## Nb2Co3Ir3 (space group Pmmm)
r²SCAN results
atomic volume: 13.6 Å^3/atom

## K2ThSeS2 (space group C2/m)
r2SCAN+rVV10 results
atomic volume: 29.9 Å^3/atom

## Ba2SrCaSb2O (space group Immm)
r2SCAN+rVV10 results
atomic volume: 31.4 Å^3/atom

## Rb2BaNp2S7 (space group I4/mmm)
r2SCAN+rVV10 results
atomic volume: 29.6 Å^3/atom

## BaSrInSn (space group Amm2)
r²SCAN results
atomic volume: 38.4 Å^3/atom

## Na2PuSnTe4 (space group P2/m)
r2SCAN+rVV10 results
atomic volume: 31.6 Å^3/atom

## Ti4NiAg (space group P4/mmm)
r²SCAN results
atomic volume: 15.8 Å^3/atom

## K2N2Se (space group C2/c)
r2SCAN+rVV10 results
atomic volume: 23.5 Å^3/atom

## La3Fe2Si2N3 (space group I4/mmm)
r²SCAN results
atomic volume: 16.2 Å^3/atom

## Sm2ReO5 (space group P4/n)
r²SCAN results
atomic volume: 13.4 Å^3/atom

## ferroelectric colemanite (CaB3O4(OH)3·H2O)
r²SCAN results
atomic volume: 8.2 Å^3/atom
observed: volume 8.30 Å³/atom (diffraction)

## BaPoS3 (space group Pnma)
r2SCAN+rVV10 results
atomic volume: 28.4 Å^3/atom

## Y2Ag3In (space group Fmmm)
r²SCAN results
atomic volume: 22.6 Å^3/atom

## Ca3(PO4)2 (space group Amm2)
r²SCAN results
atomic volume: 13.5 Å^3/atom
observed: Ca3(PO4)2 (R-3m): volume 11.42 Å³/atom (diffraction)

## Fr2BaZn3F12 (space group R-3m)
r²SCAN results
atomic volume: 16.8 Å^3/atom

## Sr4Pt3Si (space group Pmm2)
r²SCAN results
atomic volume: 27.6 Å^3/atom